First-principles data

Formula, Symmetry, Functional, Result, measured
Ta₂SrO₆, #62, r2SCAN, lattice constant a 11.047 Å; lattice constant b 7.637 Å; lattice constant c 5.623 Å, "a = 11.013, b = 7.632, c = 5.621 Å (diffraction, on the paper's own axes)"
Na₂Be₄B₄O₁₁, #1, BEEF-vdW, theoretical least direct gap 5.10 eV, -